Computed values

Formula & Space group & Case & Theory & Remark & Result & observed \\
\hline
ordered GaTe$_{0.5}$Se$_{0.5}$ & #160 & (0001)-plane biaxial strain: -1% & MACE-MPA-0+D3(BJ) (machine-learned potential) & - & lowest optical phonon at the zone centre (negative if imaginary) 51.63 cm⁻¹ & - \\
HfZrTiSe6 & - & sheet & HSE06 hybrid DFT & - & calculated smallest direct gap 1.395 eV & - \\
h-barium metatitanate & - & [1$\bar{1}$00] axis strained uniaxially by -1% & PET-MAD-S 1.6 (machine-learned potential) & - & volume 13.1 Å³ per atom & unstrained BaTiO3 (P63/mmc): volume 13.21 Å³/atom (296 K, diffraction) \\
ordered Cd$_{0.5}$Zn$_{0.5}$O & #156 & (10$\bar{1}$0)-plane biaxial strain: -0.75% & DFT (PBEsol) & - & volume 13.9 Å³ per atom & - \\
Ca$_{2}$Cr$_{2}$O$_{5}$ & #55 & (001)-plane biaxial strain: +2% & r2SCAN meta-GGA & not the ground state & longest distance from O to its first shell of neighbours 1.975 Å; strain normal to the (001) plane -1.442 % & - \\
CoPd5Cl2 & - & sheet & DFT (PBEsol) & - & density of states within about 0.2 eV of the Fermi level 1.192 states/eV per atom; spin polarisation near the Fermi level -50.23 %; largest spin moment on one atom 2.296 μB & - \\
In$_{2}$GaPAs$_{2}$ & #8 & (001)-plane biaxial strain: -2% & r²SCAN+D4 & - & volume 24.7 Å³ per atom & - \\
PtPd$_{4}$CoSi$_{3}$ & #6 & - & MACE-MPA-0 (machine-learned potential) & - & volume 14.1 Å³ per atom & - \\
Cd$_{5}$Al$_{3}$ & #38 & (001)-plane biaxial strain: -1.5% & optB86b-vdW & doubtful: the cells may differ in a second way, such as a distortion that only some of them made, so their differences needn't come from the stated change & density of states within about 0.2 eV of the Fermi level 0.355 states/eV per atom & - \\
Hg3PO4Br & P213 & - & DFT (PBEsol) & - & density 8.691 g/cm³; mean distance to the nearest neighbour 1.931 Å; lattice constant a 8.404 Å; mean distance from the Br site to its 3 nearest neighbours 2.837 Å & - \\
ordered Cs$_{0.5}$Rb$_{0.5}$Br & #166 & - & PET-MAD-S 1.6 (machine-learned potential) & - & shear modulus (Hill average) 6.41 GPa; Young's modulus (Hill average) 16.21 GPa; elastic constant C11 19.35 GPa; elastic constant C12 5.50 GPa; elastic constant C13 9.16 GPa; elastic constant C33 16.89 GPa & - \\
ordered InTe$_{0.25}$Se$_{0.625}$S$_{0.125}$ & #156 & - & HSE06@PBE & - & calculated smallest direct gap 0.770 eV & - \\
Ca3Ag3PAs2 & P-6 & -1.2% biaxial strain in the (0001) plane & DFT (PBEsol) & - & strain normal to the (0001) plane 0.905 % & - \\
MoPd2NiGe2 & P-4m2 & -2.4% biaxial strain in the (100) plane & DFT (PBEsol) & - & volume 14.4 Å³ per atom & - \\
SnMgO$_{2}$ & #39 & - & GLLB-SC & - & calculated band gap 2.22 eV & - \\
stannic sulfide & - & atomically thin sheet, uniaxially strained by +4% along a shortest lattice vector & DFT (PBE) & - & lowest optical phonon at the zone centre (negative if imaginary) 168.7 cm⁻¹ & - \\
NaGaSeTe & #187 & - & PBE+D3(BJ) & without LO-TO splitting & highest zone-center phonon frequency 236 cm⁻¹ & - \\
strontium iron niobate & #123 & - & MACE-MPA-0 (machine-learned potential) & - & volume 13.2 Å³ per atom & - \\
La$_{2}$PdSi$_{6}$ & #38 & - & r2SCAN meta-GGA & doubtful: it includes the strain energy of another functional's geometry & formation energy -0.47 eV per atom & - \\
Pb$_{2}$SnS$_{2}$Se & #44 & - & DFT-LDA & without LO-TO splitting & highest zone-center phonon frequency 207 cm⁻¹ & - \\
ZrPtS$_{2}$Se$_{2}$ & #156 & - & PBE+D3(BJ) & - & volume 21.5 Å³ per atom & - \\
pyrochlore Hg$_{2}$Ni$_{2}$OF$_{6}$ & - & - & PBE+U & - & largest spin moment on one atom 1.840 μB & - \\
zinc-blende boron nitride & - & - & DFT (PBEsol) & - & static dielectric constant 6.9 & static permittivity 7.1 (300 K, infrared reflectivity) \\
Ni$_{2}$Cu$_{3}$ & #12 & (001)-plane biaxial strain: -1.5% & r2SCAN meta-GGA & - & volume 10.8 Å³ per atom & - \\